DFT results

* Zr<sub>2</sub>Nb in P4/nmm: PBEsol+DMFT maximum long-time d-shell magnetic moment in the paramagnetic phase 0.147 μB, max. instantaneous d moment 1.751 μB, effective mass enhancement 1.037
* Pt<sub>3</sub>Cu<sub>5</sub> in Cmmm, Li substitutional on Cu (Li<sub>Cu</sub>) (site 1 of 3), 1 in 20: EV93 electronic density of states near the Fermi level (within about 0.4 eV) 0.680 states/eV per atom
* L21 MnCo<sub>2</sub>Sn: PBEsol length of lattice vector a 5.901 Å, calculated density 9.425 g cm⁻³, mean nearest-neighbour (NN) spacing 2.555 Å, mean Sn–neighbor distance (8 nearest neighbors) 2.555 Å; vs lab value: a = 5.984 Å
* ScIrBi in F-43m, neutral Ir vacancy defect (Vac<sub>Ir</sub>), 24-atom cell: r²SCAN mean outward relaxation of the nearest neighbours around the defect -0.015 Å, maximum atomic displacement in the host lattice 0.053 Å
* Pd2AuAl in P4/mmm: PBEsol electronic density of states near the Fermi level (within about 0.4 eV) 0.318 states/eV per atom
* Ba2SrAg3O6 in C2/m: vdW-DF electronic density of states near the Fermi level (within about 0.4 eV) 0.304 states/eV per atom, formation energy referenced to the P4/mmm phases of SrAgO<sub>2</sub> and BaAgO<sub>2</sub> 5.742 meV per atom
* In<sub>3</sub>GaPAs<sub>3</sub>(11-20) surface in P3m1, 10.5 Å film: HSE06 IP 5.45 eV
* Ti<sub>3</sub>Pt<sub>2</sub>Zn in Pmma, vanadium substitutional on Ti (next to 4 Pt, 4 Ti and 4 Zn), 1 in 12: PBEsol length of lattice vector a 13.45 Å, lattice parameter b 2.785 Å, unit cell dimension c 4.740 Å, average nearest-neighbor distance at the 12-coordinate dopant site 2.730 Å, relative variation of the volume per atom -0.709 %
* RbNaHg2Br6 in R-3: HSE12s+SOC calculated direct gap E<sub>g</sub>,dir 3.298 eV
* Sc<sub>6</sub>Sn<sub>2</sub>O(0001) surface in P-3m1, 5.1 Å film: r²SCAN mean nearest-neighbour (NN) spacing 2.439 Å, extent of the slab's atomic coordinates along the surface normal 2.718 Å, minimum interatomic distance 2.231 Å
* SrCo2Ga2 in I4/mmm, (100) surface, 8.3 Å film: LDA (remark: doubtful: it includes the strain energy of another functional's geometry) surface formation energy 1.56 J/m²
* PtAuAl<sub>4</sub> in P4/mmm: SCAN electronic density of states near the Fermi level (within about 0.4 eV) 0.351 states/eV per atom